{"compound": "monoclinic Mn₂O₇W", "space_group": "No. 14", "method": "r²SCAN+U+rVV10", "average volume per atom [Å³/atom]": 10.4}
{"compound": "rhombohedral AlS₄ScSeZn₂", "space_group": "No. 160", "method": "HSE06", "computed direct band gap [eV]": 2.24, "computed fundamental gap including spin–orbit effects [eV]": 1.95}
{"compound": "cubic BiCu₂Pd", "space_group": "No. 225", "method": "r²SCAN+rVV10", "average volume per atom [Å³/atom]": 16.0}
{"compound": "triclinic Cr₃S₁₂Y₂", "space_group": "No. 2", "method": "r2SCAN", "shear modulus [GPa]": 28, "Young's modulus of elasticity [GPa]": 71}
{"compound": "triclinic GeIr₂O₅", "space_group": "No. 2", "method": "r2SCAN", "average volume per atom [Å³/atom]": 11.5}
{"compound": "tetragonal B₂Ir₅Sc₂Si", "space_group": "No. 127", "method": "r2SCAN", "average volume per atom [Å³/atom]": 13.1, "measured": "volume = 13.06 Å³/atom (diffraction)"}
{"compound": "trigonal AuBa₅Hf₂O₁₈ScSrTi₂", "space_group": "No. 156", "method": "r2SCAN", "average volume per atom [Å³/atom]": 14.1}
{"compound": "orthorhombic Mg₅NiTe₈Zn₂", "space_group": "No. 44", "method": "r2SCAN", "maximum on-site magnetic moment [μ_B]": 1.39, "saturation magnetic polarisation Js [T]": 0.00, "magnetic energy difference ΔE = E_other − EFM (lowest-energy other order) [meV per magnetic atom]": -23}
{"compound": "trigonal FeS₆Ti₃", "space_group": "No. 163", "method": "r2SCAN", "enthalpy of formation [eV atom⁻¹]": -1.40}
{"compound": "triclinic NiO₆Sb₃", "space_group": "No. 1", "method": "r²SCAN+U+rVV10", "computed direct band gap [eV]": 1.52}
{"compound": "tetragonal CaCu₂O₂", "space_group": "No. 141", "method": "r²SCAN+U+rVV10", "magnetic moment [μB/atom]": 0.00}
{"compound": "orthorhombic RhW", "space_group": "No. 51", "method": "r2SCAN", "K0 [GPa]": 313}